LDA gives ZrO2 (#12) (in the SnO2 lattice) a theoretical smallest direct gap of 4.404 eV. Measurements on unstrained ZrO2 (monoclinic, P21/c) find a smallest direct gap of 5.3 eV (electron energy loss spectroscopy). SCAN predicts that Al2InScN4 (#166) (under an applied pressure of 10 GPa) has a theoretical smallest direct gap of 2.782 eV. HISS gives Sc2CF2 (#164) a theoretical smallest direct gap of 2.811 eV. HSE06 gives Al3Ga2N5 (#139) (under an applied pressure of 2 GPa) a theoretical smallest direct gap of 4.353 eV. Experiment gives Al3Ga2N5 (alloy, P63mc) a band gap of 5.0 eV (film, 10 K, band-edge photoluminescence peak). HSE06 predicts that Al2RuTi (#216) (under an applied pressure of 12 GPa) has a theoretical smallest direct gap of 1.034 eV. CAM-B3LYP gives Zn3CdTe4 (#115) a theoretical smallest direct gap of 4.409 eV. rev-vdW-DF2 gives SbNO (Cc) (+1% biaxial strain in the (001) plane, other dimensions held) a theoretical smallest direct gap of 1.470 eV. evGW@r2SCAN predicts that Zn2Hg2CdSe5 (#119) has a theoretical smallest direct gap of 0.987 eV. GLLB-SC gives PbCdSr2S4 (#10) a theoretical smallest direct gap of 3.469 eV. MS-B86bl gives wurtzite BeO (#186) (biaxial ε∥ = +2%, (10-10) plane) a theoretical smallest direct gap of 7.511 eV. In the lab, unstrained BeO (wurtzite, P63mc) shows a band gap of 10.6 eV. DD-RSH-CAM predicts that La2O2Te (I4/mmm) (+0.75% uniaxial strain along [110]) has a theoretical smallest direct gap of 3.240 eV. HSE06 predicts that ilmenite-type CdGeO3 has a theoretical smallest direct gap of 3.540 eV. optB88-vdW predicts that Pb2SeTe (#166) (biaxial ε∥ = -1.5%, (0001) plane) has a theoretical smallest direct gap of 0.646 eV. As measured, unstrained PbSe0.5Te0.5 (alloy, Fm-3m) has a band gap of 0.3 eV (300 K, optical gap). PBEsol+SOC predicts that AlGa3N3P (#160) has a theoretical smallest direct gap of 0.224 eV. LMBJ gives ZnMgO2 (#164) (+0.5% uniaxial deformation along [0001]) a theoretical smallest direct gap of 3.909 eV. As measured, ZnMgO2 (alloy, P63mc) has a band gap of 4.5 eV (film). r2SCAN predicts that Rb2NaTeF (#123) has a theoretical smallest direct gap of 1.794 eV.